Calculations on Fe6Pd7In13 (R-3) with PBE yield a formation energy of -0.07 eV per atom.
Calculations on MoNb₆N₇ (R-3m, rhombohedral) with PET-OMat-S (machine-learned potential) yield a lowest optical phonon at the zone centre (negative if imaginary) of -124.4 cm⁻¹.
With LAK, we obtain for ZrSnS3Se (P3m1) a calculated smallest direct gap of 1.034 eV.
With PBEsol, we obtain for ordered NiGe₀.₅Si₀.₅ (P2₁/m, monoclinic) (biaxial ε∥ = +1%, (001) plane) a lattice constant a of 5.291 Å, a lattice constant b of 3.406 Å, a lattice constant c of 11.17 Å, a density of 7.199 g/cm³, a mean distance to the nearest neighbour of 2.300 Å and a shortest distance from Ni to its first shell of neighbours of 2.270 Å.
With PBEsol, we obtain for orthorhombic chromium orthovanadate (biaxial ε∥ = +1.6%, (010) plane) (remark: not the ground state) a longest distance from O to its first shell of neighbours of 2.000 Å and a strain normal to the (010) plane of -1.615 %.
Calculations on Pd₃Ga₇ (Im-3m, cubic) with r²SCAN yield a volume of 16.9 Å³ per atom.
Calculations on CeFeCoGe2 (I-4m2) (+2% biaxial strain in the (001) plane) with PBEsol yield a volume of 16.2 Å³ per atom.
With LDA, we obtain for In₂CS (R3m, rhombohedral) a volume of 20.0 Å³ per atom.
With AM05, we obtain for LiFe₂CuO₆ (R32, rhombohedral) (constrained to the LiOs₂CuO₆ lattice) a net magnetic moment of 0.57 μB per atom.
With GFN1-xTB (tight binding), we obtain for Sn₂Si₂CGe₃ (R3m, rhombohedral) a volume of 21.6 Å³ per atom.
Calculations on orthorhombic magnesium metasilicate perovskite with PBEsol yield a density of 4.066 g/cm³, a mean distance to the nearest neighbour of 1.840 Å, a lattice constant a of 4.946 Å, a lattice constant b of 6.920 Å, a lattice constant c of 4.792 Å and a shortest distance from Mg to another atom of 2.022 Å. In the lab, it shows a density of 4.107 g/cm³ (perovskite, from X-ray cell) and a = 4.929, b = 6.9, c = 4.779 Å (diffraction, on the paper's own axes).
Calculations on Rb₃Au₃Sb₂ (R-3m, rhombohedral) (-1.5% uniaxial deformation along [0001]) with PBE yield a calculated band gap of 1.16 eV.
Calculations on ordered Ge₀.₅Sn₀.₅N (R-3m, rhombohedral) with PBE yield a volume of 13.3 Å³ per atom.
With PBEsol, we obtain for ordered RuGe₀.₅Si₀.₅ (P2₁/m, monoclinic) a density of states within about 0.2 eV of the Fermi level of 0.688 states/eV per atom.
With EAM (force field), we obtain for ordered W₀.₂₅Mo₀.₇₅ (Cmmm, orthorhombic) (-1.5% uniaxial deformation along [010]) an energy relative to the unstrained cell of 3.739 meV/atom and a uniaxial stress, positive in tension of -5.055 GPa.
Calculations on ZnCdB₄H₁₆ (Cmm2, orthorhombic) with PBEsol yield a calculated band gap of 3.62 eV.
With BLYP, we obtain for an atomically thin sheet of As₂SeS₂ a calculated band gap of 1.95 eV.
With PBE, we obtain for ordered Ga₀.₄Al₀.₆As (I-4m2, tetragonal) (biaxial ε∥ = -0.8%, (001) plane) a mean electron effective mass of 0.08 electron masses.
With PET-MAD-S 1.6 (machine-learned potential), we obtain for an atomically thin sheet of nickel dioxide (strained -1.5% along both in-plane axes) an energy relative to the unstrained cell of 6.619 meV/atom and a mean in-plane stress, positive in tension of -3.301 N/m.
Calculations on PdPtTe₂ (R3m, rhombohedral) with LDA yield a volume of 21.9 Å³ per atom.
With PBE, we obtain for GeBiSbSe4 (I-4m2) (remark: doubtful: it includes the strain energy of another functional's geometry) a formation energy of -0.18 eV per atom.
With r²SCAN, we obtain for RuCoAl₂ (Fm-3m, cubic) (remark: doubtful) a density of states within about 0.2 eV of the Fermi level of 0.384 states/eV per atom.
Calculations on MgCdZnO3 (P3m1) with revPBE yield a bulk modulus of 110 GPa.
With rev-vdW-DF2, we obtain for GeBiSb₃Te₇ (P3m1, trigonal) (biaxial ε∥ = -2.4%, (0001) plane) an energy relative to the unstrained cell of 8.369 meV/atom and a mean in-plane stress, positive in tension of -1.790 GPa.
Calculations on RbMg₄ScAs₄ (P2/m, monoclinic) (biaxial ε∥ = +3%, (001) plane) with r2SCAN+rVV10 yield a hole mass (harmonic mean over directions) of 0.288 m_e.
With Tersoff (force field), we obtain for Ge9Si (I-4m2) (+1.5% shear strain between [100] and [001]) (remark: without LO-TO splitting) a highest zone-center phonon frequency of 433 cm⁻¹.
With WC, we obtain for Li₄Co₃OF₈ (Cm, monoclinic) ((100) plane strained biaxially by +2%, remaining dimensions unchanged) a largest spin moment on one atom of 2.678 μB.
With SevenNet-0 (machine-learned potential), we obtain for Mn₆FeNi₇ (P4/mmm, tetragonal) ((001) plane strained biaxially by -4.5%, remaining dimensions unchanged) (remark: doubtful: it relaxed to a cell whose proportions differ from the given one's by over 8%) an energy relative to the unstrained cell of 42.95 meV/atom and a mean in-plane stress, positive in tension of -13.63 GPa.
Calculations on Cu3Au-type PdCu₃ (biaxial ε∥ = +1%, (111) plane) with PBEsol (remark: without LO-TO splitting) yield a highest zone-center phonon frequency of 248 cm⁻¹.
Calculations on Ti₂NbCo₂Al₃ (Pmm2, orthorhombic) (-1.2% uniaxial deformation along [100]) with PBE yield a lattice constant a of 3.981 Å, a lattice constant b of 4.044 Å, a lattice constant c of 7.256 Å, a density of 5.508 g/cm³, a mean distance to the nearest neighbour of 2.589 Å and a shortest distance from Nb to its first shell of neighbours of 2.592 Å.
With CHGNet 0.3.0 (machine-learned potential), we obtain for Li₂TaNbO₆ (R-3, rhombohedral) an elastic constant C44 of 91.15 GPa, a Poisson's ratio (Hill average) of 0.246, a longitudinal speed of sound in a polycrystal of 6.307 km/s, a transverse speed of sound in a polycrystal of 3.660 km/s and an elastic Debye temperature of 542.3 K.
With MACE-MPA-0 (machine-learned potential), we obtain for Mn₂CoPdNi₄ (Pmmm, orthorhombic) a shear modulus (Hill average) of 92.24 GPa, a Young's modulus (Hill average) of 235.5 GPa, a Poisson's ratio (Hill average) of 0.276, a longitudinal speed of sound in a polycrystal of 5.844 km/s, a transverse speed of sound in a polycrystal of 3.249 km/s and an elastic Debye temperature of 469.0 K.